With PET-MAD-S 1.6+D3(BJ) (machine-learned potential), we obtain for N [P-1] (under 3 GPa pressure) (remark: doubtful: it relaxed to a cell whose proportions differ from the given one's by over 8%) a volume per atom of 15.4 Å^3/atom.
Calculations on Au2GaSn2 [Cmc21] with DFT-HSE06 yield a volume per atom of 24.2 Å^3/atom.
With DFT-HSE06, we obtain for IrN2 [P21/c] (-1% [010] uniaxial strain) a volume per atom of 9.0 Å^3/atom.
Calculations on Ba2SeH2 [I4/mmm] with DFT-r2SCAN yield a volume per atom of 24.3 Å^3/atom.
Calculations on BaZrN2 [R-3m] with MACE-MPA-0 (machine-learned potential) yield a volume per atom of 16.1 Å^3/atom.
With vdW-DF3-opt2, we obtain for AsS2 [P-3m1] a volume per atom of 20.1 Å^3/atom.
Calculations on La5ScSb6 [C2/m] with DFT-r2SCAN yield a volume per atom of 33.7 Å^3/atom.
With SevenNet-l3i5 (machine-learned potential), we obtain for WAl12 [Im-3] a volume per atom of 16.8 Å^3/atom.
Calculations on Ba2Cl3Br [P-3m1] with DFT-HSE06 yield a volume per atom of 30.5 Å^3/atom.
With r²SCAN+D3(BJ), we obtain for C2H4As4 [Cc] a volume per atom of 15.7 Å^3/atom.
With DFT-HSE06, we obtain for Cd3BeTe4 [R3m] a volume per atom of 32.1 Å^3/atom.
Calculations on NaF5 [I41/amd] with DFT-r2SCAN yield a volume per atom of 12.8 Å^3/atom.
Calculations on Ti4Mn2Rh4Au2Al3Ga [Fmm2] (+1.5% [010] uniaxial strain) with DFT-PBEsol yield a volume per atom of 14.0 Å^3/atom.
Calculations on YNi2P2 [Fddd] with DFT-r2SCAN yield a volume per atom of 14.9 Å^3/atom.
Calculations on CaBiSeS [R3m] with BEEF-vdW yield a volume per atom of 27.5 Å^3/atom.
Calculations on Au4MnTe4 [I-42m] with DFT-r2SCAN yield a volume per atom of 27.6 Å^3/atom.
With Stillinger-Weber (force field), we obtain for Cd5Hg2STe6 [Cm] a volume per atom of 32.5 Å^3/atom.
Calculations on ScGaInAlN4 [Pm] with PET-OMat-S (machine-learned potential) yield a volume per atom of 13.1 Å^3/atom.
Calculations on AlSiO3 [P-31m] (-1% [1-100] uniaxial strain) with SevenNet-l3i5+D3(BJ) (machine-learned potential) yield a volume per atom of 11.0 Å^3/atom.
With DFT-PBEsol, we obtain for HfPdSb [P-62m] ((0001) in-plane biaxial strain of -0.5%) a volume per atom of 18.9 Å^3/atom.
As measured, Br (Cmce) at ambient pressure has a volume of 33.99 Å³/atom (250 K, diffraction). Calculations on Br [Cmce] (under 2 GPa pressure) with SevenNet-0+D3(BJ) (machine-learned potential) (remark: doubtful: it relaxed to a cell whose proportions differ from the given one's by over 8%) yield a volume per atom of 28.1 Å^3/atom.
Calculations on Mg3SSeTe [Imm2] with MACE-MPA-0 (machine-learned potential) yield a volume per atom of 28.1 Å^3/atom.
With DFT (LDA), we obtain for XeC2O4F2 [C2/m] a volume per atom of 14.8 Å^3/atom.
Calculations on Ni3CuInBi [P-6m2] with DFT-PBEsol yield a volume per atom of 14.6 Å^3/atom.